DFT results

Within EAM (force field), Pd4AgAu2 (C2/m) is found to have a V/N of 16 Å3/atom.
Within HSE06, high-temperature hexagonal BaAl2O4 ((0001) in-plane biaxial strain of +1.2%) is found to have a V/N of 15 Å3/atom. When unstrained BaAl2O4 (P6322) is measured, the volume is 14.82 Å³/atom (diffraction).
BiOF (R-3m) was studied in r²SCAN, where its V/N equals 15 Å3/atom. Experiment gives BiOF (P4/nmm) a volume of 14.57 Å³/atom (diffraction).
MoPb3S6Se2 (C2/m) was studied in r²SCAN, where its V/N equals 27 Å3/atom.
Within r²SCAN, Cs2NiH5 (P4/mmm) is found to have a V/N of 19 Å3/atom.
fergusonite LuTaO4 (C2/c) was studied in r²SCAN, where its V/N equals 12 Å3/atom. When LuTaO4 (P2/c) is measured, the volume is 11.92 Å³/atom (diffraction).
Within PBEsol, K3RbHgP2 (R3m) is found to have a V/N of 36 Å3/atom.
Within r2SCAN+D3(BJ), ZnAs2Te (R3m) ((0001) in-plane biaxial strain of +1%) is found to have a V/N of 25 Å3/atom.